{"formula": "rhombohedral InZn3LuO6", "sg": "R3m", "xc": "PBEsol", "volume per atom [A^3/atom]": 12.9}
{"formula": "tetragonal zircon VBiO4", "sg": "I41/amd", "case": "+1.6% (001) biaxial strain", "measured": "unstrained VBiO4 (I41/amd): volume 14.63 Å³/atom (diffraction)", "xc": "revTPSS", "volume per atom [A^3/atom]": 14.8}